Simulation summary

HSE06 hybrid DFT gives orthorhombic BaCrF5 [#19] a calculated band gap E_g of 5.85 eV.

r2SCAN meta-GGA gives monoclinic Na8Cu5O10 [#8] a calculated band gap E_g of 0.34 eV.

HSE06+D3 gives orthorhombic HfGeTe3 [#62] a calculated band gap E_g of 0.53 eV.

vdW-DF3-opt2 gives rhombohedral Pb3CdSe4 [#166] a calculated band gap E_g of 0.42 eV.

HSE06 hybrid DFT predicts that antiperovskite Mg3SbN has a calculated band gap E_g of 1.42 eV. In the lab, Mg3SbN (Pm-3m) shows a smallest direct gap of 1.3 eV (film, 295 K, optical absorption onset).

GW (G0W0 from r2SCAN) predicts that B2 CaO has a calculated band gap E_g of 5.47 eV. Experiment gives CaO (rock-salt, Fm-3m) a band gap of 7.09 eV.

PBE0 gives LuTiTaO6 [P21/c] a calculated band gap E_g of 6.04 eV.

r2SCAN meta-GGA gives orthorhombic Zn4Ge2O7(O3) [#44] a calculated band gap E_g of 2.20 eV.

r2SCAN meta-GGA gives TiPdSi [Pnma] a calculated band gap E_g of 0.00 eV.

HSE06 hybrid DFT gives Bi2TiO5 [Cmc21] a calculated band gap E_g of 3.88 eV.

r2SCAN meta-GGA predicts that hexagonal BaAgAs [#194] has a calculated band gap E_g of 0.34 eV.

r2SCAN meta-GGA gives rhombohedral Sc3GaO6 [#148] (non-spin-polarized) a calculated band gap E_g of 4.96 eV.